Calculated properties

Q: What does HSE06 give for a (100) slab of TlInSe (~11 Å thick, indexed on the ordered crystal's axes, outermost Tl replaced by Ag)?
A: The EA is 3.6 eV.

Q: What does r2SCAN+D3(BJ) give for a two-dimensional crystal of orthorhombic titanium(II) chloride (TiCl2) in Fmm2 (3-layer-thick film)?
A: The EA is 3.4 eV.

Q: What does HISS give for the (010) orthorhombic GaAlS3 surface in Pnma (7.1 Å thick film)?
A: The EA is 3.5 eV.

Q: What does PBEsol give for the (010) monoclinic In5NP3As surface in Cm (6.1 Å thick film)?
A: The EA is 4.4 eV.

Task: estimate the HISS+SOC result for the (001) face of monoclinic lanthanum diarsenide (LaAs2) in P21/c (20.3 Å thick film).
Answer: EA 3.2 eV

Q: What does rSCAN give for the (11-20) trigonal MgCdZnSe3 surface in P3m1 (10.4 Å thick film)?
A: The EA is 3.9 eV.

Q: What does PBEsol give for the (10-10) hexagonal BaTlSb surface in P63mc (8.4 Å thick film)?
A: The EA is 2.9 eV.

Q: What does LDA give for the (11-20) surface of GaAl3As3Sb in P3m1 (6.1 Å film)?
A: The EA is 4.6 eV.

Task: estimate the PBEsol result for the (100) surface of CsAgSe4 in P212121 (8.6 Å film).
Answer: EA 3.8 eV

Task: estimate the HSE06 result for the (110) cubic NbMnIrAl surface in F-43m (10.7 Å thick film) (remark: doubtful).
Answer: EA 4.5 eV

Task: estimate the PBEsol result for the (11-20) rhombohedral MgHgZn2S4 surface in R3m (7.8 Å thick film).
Answer: EA 4.0 eV

Task: estimate the PBEsol result for a two-dimensional crystal of CdMn2Br6.
Answer: EA 4.3 eV

Q: What does r2SCAN give for the (10-10) rhombohedral ordered MgSe0.5Te0.5 surface in R-3m (10.4 Å thick film)?
A: The EA is 3.7 eV.

Task: estimate the HSE12 result for the (010) monoclinic Mg2Zn2S3Te surface in Cm (6.0 Å thick film).
Answer: EA 2.8 eV

Task: estimate the HSE06 result for the (010) surface of In4GaAs3Sb2 in Cm (4.4 Å film).
Answer: EA 3.5 eV

Task: estimate the PBEsol result for the (100) tetragonal Cd2SnSiP4 surface in I-4 (5.8 Å thick film).
Answer: EA 3.9 eV

Task: estimate the r2SCAN+D3(BJ)-ATM result for the (010) orthorhombic SrMg2O3 surface in Immm (4.1 Å thick film).
Answer: EA 1.4 eV

Task: estimate the r2SCAN result for the (10-10) hexagonal YbAuSb surface in P63mc (16.1 Å thick film) (remark: 4f levels left out).
Answer: EA 4.1 eV

Q: What does PBEsol give for the (101) face of tetragonal lanthanum orthotantalate (LaTaO4) in I41/a (9.7 Å thick film)?
A: The EA is 1.2 eV.

Q: What does PBEsol give for the (100) orthorhombic SrO3 surface in Aea2 (14.7 Å thick film)?
A: The EA is 1.8 eV.

Q: What does HSE06 give for the (11-20) hexagonal FrZnAs surface in P-6m2 (4.2 Å thick film)?
A: The EA is 1.5 eV.

Q: What does PBEsol give for the (11-20) trigonal AcScTeO6 surface in P312 (8.0 Å thick film)?
A: The EA is 4.5 eV.

Q: What does LDA give for the (11-20) surface of CuPt-ordered InGaSb2 in R3m (4.5 Å film)?
A: The EA is 4.0 eV.

Task: estimate the optB88-vdW result for the (100) monoclinic ordered In0.5Al0.5S surface in C2 (5.0 Å thick film).
Answer: EA 2.9 eV

Task: estimate the optB86b-vdW result for the (100) tetragonal Al2BP2As surface in I-4m2 (7.3 Å thick film).
Answer: EA 4.9 eV

Q: What does r2SCAN give for the (001) surface of Ca3FeN3 in Cmcm (12.4 Å film)?
A: The EA is 3.0 eV.

Q: What does PBEsol give for the (110) monoclinic Ba4Bi2S surface in C2/m (8.9 Å thick film)?
A: The EA is 2.2 eV.

Task: estimate the PBEsol result for the (110) face of indium monophosphide (InP) (14.5 Å thick film).
Answer: EA 4.2 eV
In the lab, it shows an electron affinity of 4.4 eV ((110) face, derived from the photoelectric threshold).

Q: What does HISS+SOC give for a (010) slab of KLi2Sb (~14 Å thick, indexed on the ordered crystal's axes)?
A: The EA is 1.6 eV.

Q: What does PBEsol give for the (110) surface of CdZnS2 in I-42d (6.0 Å film)?
A: The EA is 3.9 eV.

Q: What does r2SCAN+SOC give for the (100) tetragonal Sr2Sb2Te surface in I4/mmm (4.3 Å thick film)?
A: The EA is 3.1 eV.

Task: estimate the TPSS result for the (100) orthorhombic ordered Mg0.4Cd0.6Te surface in Imm2 (9.2 Å thick film).
Answer: EA 3.5 eV